First-principles data

We ran AM05 on lautite (CuAsS) [Pnma] (remark: doubtful: it includes the strain energy of another functional's geometry) and found that its enthalpy of formation is -0.09 eV atom⁻¹. In experiments on it, the formation enthalpy is -64.3 kJ/mol, or -0.222 eV per atom (at 298 K, by electromotive force measurements).

When TaAs [Pnma] is calculated with hybrid DFT (HSE06), the enthalpy of formation is -0.65 eV atom⁻¹.

We ran MACE-MPA-0 (machine-learned potential) on Ag4Au2PtNi [Pc] (SL with (m, n) = (2, 2)) and found that its enthalpy of formation is 0.06 eV atom⁻¹.

When Cu3Rh [I4/mmm] is calculated with PET-OMat-S (machine-learned potential), the enthalpy of formation is 0.05 eV atom⁻¹.

When Pt2Mo-type VNi2 [Immm] is calculated with DFT-PBEsol, the enthalpy of formation is -0.27 eV atom⁻¹.

When inverse Heusler GaCoFe2 is calculated with DFT (r2SCAN), the enthalpy of formation is -0.14 eV atom⁻¹.

We ran DFT-PBEsol on Hf3Te2Se [R32] and found that its enthalpy of formation is -0.88 eV atom⁻¹.

We ran hybrid DFT (HSE06) on Co3PtZr2Si2Ge2 [Pm] (SL with (m, n) = (2, 2)) and found that its enthalpy of formation is -0.60 eV atom⁻¹.

When Al3CuAg2W2 [P4mm] is calculated with DFT (LDA) (remark: doubtful: it includes the strain energy of another functional's geometry), the enthalpy of formation is 0.25 eV atom⁻¹.

We ran DFT (r2SCAN) on Y2Ir3Ga [R-3m] and found that its enthalpy of formation is -0.91 eV atom⁻¹.

When Ni8FeCr [P4/m] (SL with (m, n) = (1, 1)) is calculated with SevenNet-l3i5 (machine-learned potential), the enthalpy of formation is -0.09 eV atom⁻¹.

When CrP [P6_3/mmc] is calculated with MACE-MPA-0 (machine-learned potential), the enthalpy of formation is -0.48 eV atom⁻¹. Measurements on CrP (Pnma) find a formation enthalpy of -124.2 kJ/mol (298.15 K, chemical vapour transport equilibria).